DFT results

crystal	space group	system	functional	remark	calculated minimum direct energy gap [eV]	lab value
mullite-type Al<sub>4</sub>Bi<sub>2</sub>O<sub>9</sub>	-	-	PBEsol	-	2.679	-
CsAsF6	R-3	-	PBE0@PBE	-	9.154	-
4H-SnS2	P63mc	-	HSE06	-	2.270	SnS2 (CdI2 type, P-3m1): smallest direct gap 2.88 eV (single crystal, forbidden direct transitions, optical absorption)
MgS<sub>2</sub>Zn	R3m	-	PBEsol+D3(BJ)	-	2.342	-
C<sub>4</sub>HfSi<sub>2</sub>Ti	P3m1	-1.5% biaxial strain in the (0001) plane	LDA	-	0.933	-
BaO<sub>6</sub>SrZr<sub>2</sub>	P4/mmm	at 6 GPa	WC	-	3.470	-
gallium nitride	-	+2% biaxial strain in the (0001) plane, other dimensions held	LDA	-	1.671	unstrained GaN (wurtzite, P63mc): band gap 3.44 eV (300 K)
β-silicon nitride	P6<sub>3</sub>/m	+2.25% biaxial strain in the (0001) plane	GFN1-xTB (tight binding)	-	4.670	unstrained Si3N4 (c (cubic), Fd-3m): band gap 4.8 eV
Mo₄SSeTe₆	P3m1	-	LDA	doubtful: the gap is so narrow that the bands may be crossed or inverted	0.133	-
Ge<sub>3</sub>N<sub>8</sub>Si<sub>3</sub>	Imm2	+3% biaxial strain in the (001) plane	PBE+D3	-	1.898	-
InN<sub>6</sub>Sc<sub>4</sub>Y	Pm	-	PBEsol	-	0.464	-
C-type lanthanum oxide	-	-	r2SCAN	-	4.057	La2O3 (C-form, Ia-3): optical gap 5.6 eV (film, onset of strong absorption, UV absorption edge)
Ge<sub>8</sub>SSe<sub>7</sub>	Pm	+2.4% uniaxial strain along [010]	HSE06@PBE	-	1.260	-
hafnium trisulfide	-	two-dimensional structure	PBEsol	-	1.032	-
AuO<sub>2</sub>Sc	P6<sub>3</sub>/mmc	+3% biaxial strain in the (0001) plane, other dimensions held	LDA	-	2.023	-
cobalt antimony sulfide	P2<sub>1</sub>3	-2.4% biaxial strain in the (001) plane, other dimensions held	PBEsol	-	0.657	unstrained CoSbS (Pbca): band gap 0.69 eV (polycrystal, Arrhenius slope of the intrinsic resistivity above 700 K)
GeO<sub>4</sub>Si	P2<sub>1</sub>2<sub>1</sub>2	+2.4% biaxial strain in the (100) plane, other dimensions held	HSE06@PBE	-	4.340	-
ScInN2	R-3m	+3% uniaxial strain along [0001], other dimensions held	PBE	-	1.071	-
cubic Li3Bi	Fm-3m	-1.2% biaxial strain in the (001) plane	PBE0@PBE	-	2.397	-
barium oxide	P4/nmm	-	LDA	-	3.448	BaO (NaCl type, Fm-3m): smallest direct gap 3.98 eV (single crystal, 2 K, direct gap at X point)
Pb5Hf4ZrO15	Cmm2	+2% biaxial strain in the (001) plane	PBE	-	2.388	-
N<sub>7</sub>Sc<sub>5</sub>Y<sub>2</sub>	R-3m	-	r2SCAN+rVV10	-	1.089	-
LiN<sub>3</sub>Si<sub>2</sub>	Cmc2<sub>1</sub>	-	LDA	-	5.539	-
w-boron nitride	-	+2.4% biaxial strain in the (0001) plane	revPBE+D3	-	8.026	BN (hexagonal (layered), P63/mmc): smallest direct gap 6.42 eV (film, 300 K, photocurrent excitation spectroscopy)
SrPbZr2O6	Pmm2	on the lattice of CaPbZr2O6	HSE06@PBE	-	4.990	-
Cl<sub>4</sub>CuNa<sub>3</sub>	P-43m	-	HSEsol	-	3.553	-
Al<sub>2</sub>LaO<sub>6</sub>Y	R3	-	HSE06@PBE	-	5.976	-
GaInS<sub>2</sub>	P-6m2	-	PBE+D3	-	0.869	-
beta-silicon carbide	-	+0.5% biaxial strain in the (111) plane	HSE06@PBE	-	5.715	unstrained SiC (cubic, F-43m): smallest direct gap 6.0 eV (300 K)
rock-salt RbF	Fm-3m	-1% biaxial strain in the (110) plane	HSE06@PBE	-	7.657	unstrained RbF (NaCl structure, Fm-3m): band gap 10.3 eV
AlCu<sub>2</sub>InO<sub>4</sub>	P-3m1	-	vdW-DF-C09	-	1.181	-
cristobalite-type boron arsenate	I-4	-	PBE	-	5.092	-